{"compound": "Sc6AlGa3N10", "space_group": "Amm2", "method": "PET-OMAD-S (machine-learned potential)", "GH [GPa]": 152.9, "aggregate Young's modulus Y (VRH) [GPa]": 369.6, "highest Γ-point phonon frequency of the simulation cell [cm-1]": 715.3, "ΔH_mix relative to Sc3Ga2N5 (I4/mmm) and Sc3Al2N5 (I4/mmm) [meV per atom]": 1.135, "Poisson's ratio (Voigt–Reuss–Hill average)": 0.208, "polycrystalline longitudinal sound velocity [km s⁻¹]": 9.001}
{"compound": "Al3GaSb4", "space_group": "P-43m", "method": "PET-OMat-S (machine-learned potential)", "GH [GPa]": 29.21, "aggregate Young's modulus Y (VRH) [GPa]": 73.03, "ΔH_mix relative to GaSb (F-43m) and AlSb (F-43m) [meV per atom]": 1.721, "Poisson's ratio (Voigt–Reuss–Hill average)": 0.250, "Vickers hardness predicted by an empirical model [GPa]": 4.411, "polycrystalline longitudinal sound velocity [km s⁻¹]": 4.471}
{"compound": "Au2In3Sn", "space_group": "R3m, no. 160", "method": "PET-OMAD-S (machine-learned potential)", "GH [GPa]": 12.15, "aggregate Young's modulus Y (VRH) [GPa]": 34.38, "single-crystal elastic constant C11 [GPa]": 83.46, "single-crystal elastic constant C12 [GPa]": 59.67, "single-crystal elastic constant C13 [GPa]": 59.74, "single-crystal elastic constant C33 [GPa]": 83.73}
{"compound": "TaNbW2Si8", "space_group": "Cmm2, no. 35", "method": "PET-OMat-S (machine-learned potential)", "GH [GPa]": 138.4, "aggregate Young's modulus Y (VRH) [GPa]": 334.2}
{"compound": "Cu2InGaO4", "space_group": "P-3m1, no. 164", "method": "DFT-PBE", "GH [GPa]": 41.71, "aggregate Young's modulus Y (VRH) [GPa]": 113.1, "single-crystal elastic constant C11 [GPa]": 170.6, "single-crystal elastic constant C12 [GPa]": 78.73}
{"compound": "ZnAl2P2I2", "space_group": "Fmm2, no. 42", "method": "PET-MAD-S 1.6+D3(BJ) (machine-learned potential)", "GH [GPa]": 16.15, "aggregate Young's modulus Y (VRH) [GPa]": 39.73, "Poisson's ratio (Voigt–Reuss–Hill average)": 0.230}
{"compound": "Co10Ag3Pd", "space_group": "Pm", "method": "EAM (force field)", "GH [GPa]": 53.77, "aggregate Young's modulus Y (VRH) [GPa]": 145.2, "highest Γ-point phonon frequency of the simulation cell [cm-1]": 290.6, "ΔH_mix relative to Co5Pd2 (R-3m) and Co5Ag2 (R-3m) [meV per atom]": 6.462, "Poisson's ratio (Voigt–Reuss–Hill average)": 0.350, "polycrystalline longitudinal sound velocity [km s⁻¹]": 4.981}
{"compound": "SnWO5", "space_group": "Pmc21, no. 26", "method": "DFT (LDA)", "GH [GPa]": 74.84, "aggregate Young's modulus Y (VRH) [GPa]": 191.5, "highest Γ-point phonon frequency of the simulation cell [cm-1]": 940.1, "Poisson's ratio (Voigt–Reuss–Hill average)": 0.280, "polycrystalline longitudinal sound velocity [km s⁻¹]": 5.879, "transverse wave speed cT in a polycrystalline solid [km s⁻¹]": 3.252}
{"compound": "MgZn3Sn2O8", "space_group": "R-3m, no. 166", "method": "MACE-MPA-0 (machine-learned potential)", "GH [GPa]": 53.56, "aggregate Young's modulus Y (VRH) [GPa]": 143.8, "ΔH_mix relative to Zn2SnO4 (Fd-3m) and Mg2SnO4 (Fd-3m) [meV per atom]": -3.303, "Poisson's ratio (Voigt–Reuss–Hill average)": 0.342, "polycrystalline longitudinal sound velocity [km s⁻¹]": 6.178, "transverse wave speed cT in a polycrystalline solid [km s⁻¹]": 3.027}
{"compound": "Sc3InO6", "space_group": "R3, no. 146", "method": "MACE-MPA-0 (machine-learned potential)", "GH [GPa]": 76.41, "aggregate Young's modulus Y (VRH) [GPa]": 198.4, "highest Γ-point phonon frequency of the simulation cell [cm-1]": 606.7, "ΔH_mix relative to In2O3 (R-3c) and Sc2O3 (R-3c) [meV per atom]": 5.054, "Poisson's ratio (Voigt–Reuss–Hill average)": 0.298, "polycrystalline longitudinal sound velocity [km s⁻¹]": 7.548}
{"compound": "Cs2SiAsP", "space_group": "Ima2, no. 46", "method": "MACE-MPA-0 (machine-learned potential)", "GH [GPa]": 6.19, "aggregate Young's modulus Y (VRH) [GPa]": 17.06, "highest Γ-point phonon frequency of the simulation cell [cm-1]": 419.9, "ΔH_mix relative to Cs2SiP2 (Ibam) and Cs2SiAs2 (Ibam) [meV per atom]": 3.868, "Poisson's ratio (Voigt–Reuss–Hill average)": 0.378, "polycrystalline longitudinal sound velocity [km s⁻¹]": 2.854}
{"compound": "InAs", "method": "PET-OMAD-S (machine-learned potential)", "GH [GPa]": 26.31, "aggregate Young's modulus Y (VRH) [GPa]": 67.94, "single-crystal elastic constant C11 [GPa]": 76.71, "single-crystal elastic constant C12 [GPa]": 43.05, "single-crystal elastic constant C44 [GPa]": 35.49, "Poisson's ratio (Voigt–Reuss–Hill average)": 0.291, "measured": "shear modulus = 31.4 GPa (zincblende, isotropic polycrystal average), Young's modulus = 74 GPa, C11 = 83.4 GPa (single crystal, 293 K, ultrasonic), C12 = 45.3 GPa (cubic ZnS structure), C44 = 39.59 GPa (single crystal, 293 K), Poisson's ratio = 0.28 (polycrystal)"}
{"compound": "ordered In0.75Ga0.25Sb", "space_group": "P-43m, no. 215", "method": "PET-MAD-S 1.6 (machine-learned potential)", "GH [GPa]": 21.94, "aggregate Young's modulus Y (VRH) [GPa]": 56.39, "highest Γ-point phonon frequency of the simulation cell [cm-1]": 192.5, "ΔH_mix relative to InSb (F-43m) and GaSb (F-43m) [meV per atom]": 14.09, "Poisson's ratio (Voigt–Reuss–Hill average)": 0.285, "Vickers hardness predicted by an empirical model [GPa]": 3.314}
{"compound": "HfZrVRe3", "space_group": "P63mc, no. 186", "method": "SevenNet-l3i5 (machine-learned potential)", "GH [GPa]": 9.97, "aggregate Young's modulus Y (VRH) [GPa]": 29.49, "highest Γ-point phonon frequency of the simulation cell [cm-1]": 329.8, "ΔH_mix relative to Hf2VRe3 (P63/mmc) and Zr2VRe3 (P63/mmc) [meV per atom]": -1.118, "Poisson's ratio (Voigt–Reuss–Hill average)": 0.479}
{"compound": "Y2ScInN4", "space_group": "R-3m, no. 166", "method": "SevenNet-l3i5 (machine-learned potential)", "GH [GPa]": 95.41, "aggregate Young's modulus Y (VRH) [GPa]": 242.1, "single-crystal elastic constant C11 [GPa]": 314.7, "single-crystal elastic constant C12 [GPa]": 117.5, "single-crystal elastic constant C13 [GPa]": 99.47, "single-crystal elastic constant C33 [GPa]": 308.6}
{"compound": "Cs2MgZnF6", "space_group": "Fm-3m, no. 225", "method": "DFT-PBEsol", "GH [GPa]": 36.57, "aggregate Young's modulus Y (VRH) [GPa]": 94.10, "highest Γ-point phonon frequency of the simulation cell [cm-1]": 413.2, "ΔH_mix relative to CsMgF3 (Pm-3m) and CsZnF3 (Pm-3m) [meV per atom]": 1.097, "Poisson's ratio (Voigt–Reuss–Hill average)": 0.287, "polycrystalline longitudinal sound velocity [km s⁻¹]": 4.795}
{"compound": "ZnCd3SSeTe2", "space_group": "Pmm2", "method": "Stillinger-Weber (force field)", "GH [GPa]": 26.62, "aggregate Young's modulus Y (VRH) [GPa]": 68.46, "highest Γ-point phonon frequency of the simulation cell [cm-1]": 354.9, "ΔH_mix relative to Cd4SSeTe2 (Pmm2) and Zn4SSeTe2 (Pmm2) [meV per atom]": 11.18, "Poisson's ratio (Voigt–Reuss–Hill average)": 0.286, "polycrystalline longitudinal sound velocity [km s⁻¹]": 3.985}
{"compound": "Fe4Co6AlGa", "space_group": "I4/mmm", "method": "PET-OMat-S (machine-learned potential)", "GH [GPa]": 83.66, "aggregate Young's modulus Y (VRH) [GPa]": 216.1, "highest Γ-point phonon frequency of the simulation cell [cm-1]": 328.2, "ΔH_mix relative to Fe2Co3Al (P4/mmm) and Fe2Co3Ga (P4/mmm) [meV per atom]": -0.146}
{"compound": "Zr2SnPtS8", "space_group": "C2/m, no. 12", "method": "DFT-PBE", "GH [GPa]": 22.75, "aggregate Young's modulus Y (VRH) [GPa]": 56.50, "highest Γ-point phonon frequency of the simulation cell [cm-1]": 318.4}
{"compound": "ZrTa3C4", "space_group": "Pm-3m, no. 221", "method": "PET-OMAD-S (machine-learned potential)", "GH [GPa]": 157.5, "aggregate Young's modulus Y (VRH) [GPa]": 398.5, "ΔH_mix relative to ZrC (Fm-3m) and TaC (Fm-3m) [meV per atom]": -23.05, "Poisson's ratio (Voigt–Reuss–Hill average)": 0.265, "polycrystalline longitudinal sound velocity [km s⁻¹]": 6.271, "transverse wave speed cT in a polycrystalline solid [km s⁻¹]": 3.544}
{"compound": "ZnCd3Cl6Br2", "space_group": "P3m1, no. 156", "method": "PET-MAD-S 1.6+D3(BJ) (machine-learned potential)", "GH [GPa]": 11.03, "aggregate Young's modulus Y (VRH) [GPa]": 28.63, "single-crystal elastic constant C11 [GPa]": 59.31, "single-crystal elastic constant C12 [GPa]": 27.06, "single-crystal elastic constant C13 [GPa]": 10.22, "single-crystal elastic constant C33 [GPa]": 25.55}
{"compound": "In3Ga2As3Sb2", "space_group": "R3m, no. 160", "method": "PET-OMat-S+D3(BJ) (machine-learned potential)", "GH [GPa]": 24.25, "aggregate Young's modulus Y (VRH) [GPa]": 62.82, "single-crystal elastic constant C11 [GPa]": 86.28, "single-crystal elastic constant C12 [GPa]": 34.26, "single-crystal elastic constant C13 [GPa]": 29.93, "single-crystal elastic constant C33 [GPa]": 99.88}
{"compound": "Y2Sc3InAl2N8", "space_group": "Pm", "method": "PET-MAD-S 1.6 (machine-learned potential)", "GH [GPa]": 116.4, "aggregate Young's modulus Y (VRH) [GPa]": 289.5, "highest Γ-point phonon frequency of the simulation cell [cm-1]": 696.3, "ΔH_mix relative to YSc2AlN4 (R3m) and YIn2AlN4 (R3m) [meV per atom]": 4.080, "Poisson's ratio (Voigt–Reuss–Hill average)": 0.244, "polycrystalline longitudinal sound velocity [km s⁻¹]": 8.018}
{"compound": "ordered Sn0.5Ge0.5S2", "space_group": "P3m1, no. 156", "method": "PET-OMat-S+D3(BJ) (machine-learned potential)", "GH [GPa]": 17.35, "aggregate Young's modulus Y (VRH) [GPa]": 45.07, "single-crystal elastic constant C11 [GPa]": 133.8, "single-crystal elastic constant C12 [GPa]": 48.82, "single-crystal elastic constant C13 [GPa]": 14.71, "single-crystal elastic constant C33 [GPa]": 25.97}
{"compound": "ordered SiSe1.5S0.5", "space_group": "Cm, no. 8", "method": "PET-OMAD-S+D3(BJ) (machine-learned potential)", "GH [GPa]": 9.83, "aggregate Young's modulus Y (VRH) [GPa]": 25.23, "highest Γ-point phonon frequency of the simulation cell [cm-1]": 548.1, "ΔH_mix relative to SiSe2 (Ibam) and SiS2 (Ibam) [meV per atom]": 5.245, "Poisson's ratio (Voigt–Reuss–Hill average)": 0.282}
{"compound": "MgZnF4", "space_group": "I41md", "method": "PET-MAD-S 1.6+D3(BJ) (machine-learned potential)", "GH [GPa]": 50.84, "aggregate Young's modulus Y (VRH) [GPa]": 132.1, "highest Γ-point phonon frequency of the simulation cell [cm-1]": 533.2, "ΔH_mix relative to ZnF2 (P42/mnm) and MgF2 (P42/mnm) [meV per atom]": 3.698}
{"compound": "Cd2SeSO8", "space_group": "Pm, no. 6", "method": "MACE-MPA-0 (machine-learned potential)", "GH [GPa]": 23.33, "aggregate Young's modulus Y (VRH) [GPa]": 61.07, "highest Γ-point phonon frequency of the simulation cell [cm-1]": 1078, "ΔH_mix relative to CdSO4 (Pmn21) and CdSeO4 (Pmn21) [meV per atom]": 1.908}
{"compound": "TiV2W3N6", "space_group": "Imm2, no. 44", "method": "MACE-MPA-0 (machine-learned potential)", "GH [GPa]": 157.6, "aggregate Young's modulus Y (VRH) [GPa]": 412.1, "highest Γ-point phonon frequency of the simulation cell [cm-1]": 491.5, "ΔH_mix relative to VWN2 (Imm2) and TiWN2 (Imm2) [meV per atom]": -1.585, "Poisson's ratio (Voigt–Reuss–Hill average)": 0.308, "polycrystalline longitudinal sound velocity [km s⁻¹]": 7.038}
{"compound": "ordered Sn0.375Si0.125Ge0.5", "space_group": "P-43m, no. 215", "method": "GFN1-xTB (tight binding)", "GH [GPa]": 23.70, "aggregate Young's modulus Y (VRH) [GPa]": 63.75, "ΔH_mix relative to SiGe (F-43m) and SnGe (F-43m) [meV per atom]": -22.74}
{"compound": "Sr2SnTiO6", "space_group": "P4/mmm, no. 123", "method": "MACE-MPA-0 (machine-learned potential)", "GH [GPa]": 92.80, "aggregate Young's modulus Y (VRH) [GPa]": 232.0, "single-crystal elastic constant C11 [GPa]": 281.4, "single-crystal elastic constant C12 [GPa]": 101.2, "single-crystal elastic constant C13 [GPa]": 86.37, "single-crystal elastic constant C33 [GPa]": 281.3}
{"compound": "CoNiCu", "space_group": "C2/m, no. 12", "method": "PET-OMat-S (machine-learned potential)", "GH [GPa]": 76.82, "aggregate Young's modulus Y (VRH) [GPa]": 201.1, "Poisson's ratio (Voigt–Reuss–Hill average)": 0.308, "polycrystalline longitudinal sound velocity [km s⁻¹]": 5.552, "transverse wave speed cT in a polycrystalline solid [km s⁻¹]": 2.922, "Debye temperature derived from elastic moduli [K]": 435.5}
{"compound": "beta-SiC", "method": "GFN1-xTB (tight binding)", "GH [GPa]": 137.3, "aggregate Young's modulus Y (VRH) [GPa]": 336.7, "mixing enthalpy (reference states: C and Si, both in space group Fd-3m) [meV per atom]": 27.48, "Poisson's ratio (Voigt–Reuss–Hill average)": 0.226, "polycrystalline longitudinal sound velocity [km s⁻¹]": 11.46, "transverse wave speed cT in a polycrystalline solid [km s⁻¹]": 6.819, "measured": "shear modulus = 192 GPa (zinc blende (3C, beta), quoted earlier experiment), Young's modulus = 400 GPa (β, ceramic), Poisson's ratio = 0.17 (β), longitudinal speed of sound = 11.2 km/s (cubic); SiC (phase not stated): transverse speed of sound = 7.3 km/s"}